Calculations on rhombohedral SbTiO₃ (R3m, rhombohedral) with GGA-PBEsol yield a volume of 12.9 Å³/atom.

As measured, PtBi2 (Pa-3) has a volume of 25.08 Å³/atom (diffraction). With SevenNet-l3i5 (machine-learned potential), we obtain for trigonal platinum dibismuthide (P31m, trigonal) a volume of 27.0 Å³/atom.

With GGA-PBEsol, we obtain for monoclinic Ti₂NbVN₄ (C2/m, monoclinic) a volume of 9.4 Å³/atom.

With GGA-PBE, we obtain for InGaAs2 (Cm) (+1.2% uniaxial strain along [100]) a volume of 26.8 Å³/atom.

With GGA-PBEsol, we obtain for tetragonal CaAg₂GeO₄ (I4̄2m, tetragonal) (uniaxial strain ε = +2.4% along [100]) a volume of 15.1 Å³/atom.

With GGA-PBE, we obtain for monoclinic AlRh (C2/m, monoclinic) a volume of 14.1 Å³/atom.

In experiments on KAgO (I4/mmm), the volume is 22.40 Å³/atom (diffraction). Calculations on tetragonal KAgO (I4/mmm, tetragonal) with GGA-PBEsol yield a volume of 21.6 Å³/atom.

With MACE-MPA-0 (machine-learned potential), we obtain for cubic MgCd₃O₄ (P4̄3m, cubic) a volume of 15.7 Å³/atom.